First-principles data

* TiHfSe2Te2 (P3m1), -0.5% biaxial strain in the (0001) plane: PBE+D3(BJ) (remark: doubtful) density of states within about 0.2 eV of the Fermi level 0.348 states/eV per atom
* InCuSSe (Pmm2): PET-MAD-S 1.6 (machine-learned potential) formation energy -0.60 eV/atom
* In4Se3S (Cm), +3% biaxial strain in the (100) plane: PBE+D3(BJ) lattice constant a 16.26 Å, lattice constant b 4.119 Å, lattice constant c 7.131 Å, density 5.119 g/cm³, mean distance to the nearest neighbour 2.642 Å, shortest distance from Se to its first shell of neighbours 2.677 Å
* NiBrI (R3m), +3% biaxial strain in the (0001) plane: rev-vdW-DF2 net magnetic moment 0.00 μB/atom
* CsSbP2O8 (P-3), +1.6% uniaxial strain along [0001]: MACE-MPA-0 (machine-learned potential) energy relative to the unstrained cell 0.574 meV/atom, uniaxial stress, positive in tension 0.713 GPa
* Ti4Si3Ge (P2/m): PBEsol formation energy -0.60 eV/atom
* Pb3Ba (R-3m): PBE volume 34.8 Å³/atom
* CrMo3N4 (P-6m2): PBEsol computed band gap 0.00 eV
* SnSi3O8 (C2/m), at 3 GPa: rigid-ion Morse (force field) volume 9.1 Å³/atom
* yttrium trialuminide (YAl3) (Fm-3m): PBE density of states within about 0.2 eV of the Fermi level 0.609 states/eV per atom, mean Fermi velocity 7.259 10⁵ m/s, Drude plasma energy (mean over directions) 7.071 eV, resistivity times mean free path, ρλ (mean over directions) 7.895 10⁻¹⁶ Ω m²
* Ni2MoP12 (C2/c): PBE lattice constant a 16.55 Å, lattice constant b 5.740 Å, lattice constant c 10.47 Å, β of the conventional cell 115.9 °
* InHg (R-3m), -1.5% biaxial strain in the (0001) plane: PBE+D4 density of states within about 0.2 eV of the Fermi level 0.440 states/eV per atom, mean Fermi velocity 12.15 10⁵ m/s
* Cu2SSe (P-6m2): SevenNet-0 (machine-learned potential) (remark: without LO-TO splitting) highest zone-center phonon frequency 326 cm-1
* 2H-WSe2 (P63/mmc): rVV10 volume 21.4 Å³/atom; vs measured: volume = 20.26 Å³/atom (diffraction)
* SnZrSrBaO6 (Pmmm): PBE (remark: doubtful) hole mass (harmonic mean over directions) 1.158 m_e
* InBPSb (R3m): PBEsol+D3(BJ) computed smallest direct gap 0.863 eV
* Nb2EuRb2O7 (I4/mmm): PBE+U formation energy -2.93 eV/atom
* titanium monosilicide (TiSi) (Cmmm): LDA lattice constant a 3.578 Å, lattice constant b 4.098 Å, lattice constant c 3.768 Å, density 4.565 g/cm³, mean distance to the nearest neighbour 2.598 Å; vs measured: TiSi (Pnma): density = 4.21 g/cm³ (X-ray)
* Mn2Ta2O7 (Fd-3m), +0.8% biaxial strain in the (001) plane: SevenNet-l3i5 (machine-learned potential) (remark: not the ground state) volume 12.8 Å³/atom
* In2Ga2SSe3 (P3m1): vdW-DF formation energy -0.61 eV/atom
* ThAu2 (P6/mmm), at 6 GPa: WC density of states within about 0.2 eV of the Fermi level 0.596 states/eV per atom, mean Fermi velocity 4.993 10⁵ m/s
* NiAs-type aluminum phosphide (P63/mmc), +1% biaxial strain in the (0001) plane: GFN1-xTB (tight binding) lowest optical phonon at the zone centre (negative if imaginary) 137.5 cm⁻¹
* NbZrN2 (P3m1): LDA volume 13.7 Å³/atom
* AlGaNP (R3m): PBE volume 15.9 Å³/atom
* Sn4Li2HfCa (P4/mmm), on the lattice of CaHfAg2Sn4: PBEsol mean distance to the nearest neighbour 3.071 Å, mean distance from the Li site to its 12 nearest neighbours 3.143 Å
* Pb2TiSnO6 (I4/mmm): PBE volume 13.3 Å³/atom
* ZrTiO4 (P-4m2): PBEsol formation energy -3.21 eV/atom; vs measured: ZrTiO4 (Pbcn): formation enthalpy = -2024.1 kJ/mol (298 K)
* gallium phosphate (GaPO4) (I-4): r2SCAN mean electron effective mass 0.55 m_e
* AlIrRuTi (P4mm), +2% uniaxial strain along [110], other dimensions held: PBEsol (remark: without LO-TO splitting) highest zone-center phonon frequency 401 cm-1
* La2NiZnO6 (R-3), +1.5% uniaxial strain along [0001]: MACE-MPA-0 (machine-learned potential) energy relative to the unstrained cell 1.471 meV/atom, uniaxial stress, positive in tension 2.598 GPa
* Al3P2As (Imm2): PBE hole mass (harmonic mean over directions) 0.309 m_e, shear modulus (Hill average) 45.92 GPa, Young's modulus (Hill average) 114.8 GPa, Poisson's ratio (Hill average) 0.249, Vickers hardness (empirical estimate) 6.933 GPa
* RbCsCl2 (P4/mmm), +2% biaxial strain in the (001) plane: PBE computed band gap 4.67 eV